Calculated properties

1. Ca2CdAsSb (space group Cmc21), (100) surface, 6.6 Å film: r2SCAN meta-GGA ionization energy 4.18 eV
2. Pt₃Se₄Te₂, free-standing 2D crystal: r2SCAN meta-GGA (remark: doubtful) ionization energy 5.20 eV
3. scheelite-type scandium orthovanadate (101) surface, 13.2 Å slab: HISS ionization energy 8.20 eV
4. Fr2PtI6, (111) film, about 13 Å thick (on the ordered crystal's own axes): HSE06 hybrid DFT ionization energy 6.00 eV
5. SrSnO₃ (strontium tin oxide) (space group No. 167), (11-20) facet, 8.6 Å slab: r2SCAN meta-GGA ionization energy 6.38 eV [experiment: SrSnO3 (Pnma): ionisation energy 7.923 eV (film, 11 nm, in situ UPS)]
6. InBSb₂ (11-20) surface (space group No. 156), 4.0 Å slab: r2SCAN meta-GGA ionization energy 5.12 eV
7. In₅GaP₆ (100) surface (space group No. 5), 18.5 Å slab: HISS ionization energy 5.83 eV
8. Ag4SbSe4 (space group C2/m), (110) surface, 7.4 Å film: rMS-RPBEl ionization energy 5.26 eV
9. In₂Ga₃As₃Sb₂ (010) surface (space group No. 8), 6.4 Å slab: HSE06 hybrid DFT ionization energy 5.15 eV
10. CaCdPH (11-20) surface (space group No. 186), 10.5 Å slab: HSE06 hybrid DFT ionization energy 4.68 eV
11. MgAgCl₃ (10-10) surface (space group No. 162), 11.4 Å slab: N12 ionization energy 7.21 eV
12. 16H polytype of CdI2 (space group P63mc), sheet, 3 layers: rVV10 ionization energy 6.38 eV
13. BaPb2C2O6F2 (space group R-3m), sheet, 1 layer: DFT (PBEsol) ionization energy 5.20 eV
14. SrO2 (space group C2/c), (010) surface, 7.6 Å film: r2SCAN meta-GGA ionization energy 3.87 eV
15. gamma′-gallium monoselenide, free-standing 2D crystal, 3L: HSE12s ionization energy 5.83 eV [experiment: GaSe (P-6m2): ionisation energy 5.4 eV (ultraviolet photoemission in ultrahigh vacuum)]
16. BeCd2SeTe2 (space group Imm2), (010) surface, 8.5 Å film: DFT (PBEsol) ionization energy 5.02 eV
17. MgCd₄S₃Se₂ (11-20) surface (space group No. 160), 6.3 Å slab: r2SCAN+D3(BJ) ionization energy 6.01 eV
18. Ca₂CdSb₂ (010) surface (space group No. 62), 9.2 Å slab: HISS+SOC ionization energy 4.23 eV
19. FrNa₂AsS₄ (100) surface (space group No. 121), 14.4 Å slab: HISS ionization energy 6.65 eV
20. WN₂ (tungsten dinitride) (space group No. 181), (10-11) facet, 11.9 Å slab: DFT (PBEsol) ionization energy 4.96 eV
21. Sr₂Si (distrontium silicide) (space group No. 62), (110) facet, 4.3 Å slab: PBEsol+D3(BJ) ionization energy 1.19 eV
22. MnCoO₄ (space group No. 12), free-standing 2D crystal, 3L: HSE06+D3(BJ) (remark: doubtful: this k-mesh is coarse for a metal) ionization energy 9.36 eV
23. In₅NP₃As (010) surface (space group No. 8), 8.1 Å slab: HISS ionization energy 5.97 eV
24. SbGaS₂Te (010) surface (space group No. 9), 13.9 Å slab: DFT (PBEsol) ionization energy 5.21 eV